Crystal  Symmetry  Case  measured  Theory  Result
CaIr2B2  Fddd  (010) slab, 6.9-Å-thick slab  -  LDA  average DOS within approximately ±0.2 eV of the Fermi level 0.410 states/eV per atom
RhNi4  I4/m  (110) slab, 7.9-Å-thick slab  -  PBEsol  net magnetic moment μ 0.71 μB/atom
cubic barium zirconate  Pm-3m  Lu_Ba, 1/8 substitution  undoped BaZrO3 (perovskite, Pm-3m): band gap 5.0 eV (powder, optical spectroscopy)  HSE06  calculated width of the largest electronic gap close to E_F 4.785 eV; calculated highest occupied to lowest unoccupied eigenvalue gap 0.000 eV
Rh2ZnGe  P4/mmm  (110) slab, 8.5-Å-thick slab  -  BEEF-vdW  workfunction 4.93 eV
Mg2Cd3Se3Te2  R3m  (11-20) slab, 8.8-Å-thick slab  -  PBEsol  calculated direct gap E_g,dir 1.629 eV
cubic Laves phase NbCo2  -  Ca_Nb, 1/8 substitution  -  r2SCAN  a-axis length 6.717 Å; ⟨d_NN⟩ (dopant site, 16-fold coordination) 2.892 Å; ΔV/V (per-atom volumes) 1.933 %
TiAg2  P6/mmm  (10-11) slab, 11.1-Å-thick slab  -  PET-OMAD-S (machine-learned potential)  surface energy 1.45 J m-2
Y8CoAgAu  Cm  -  -  r2SCAN  mean interatomic distance between silver and its 9 nearest neighbouring atoms 3.172 Å; mean interatomic distance between gold and its 9 nearest neighbouring atoms 3.152 Å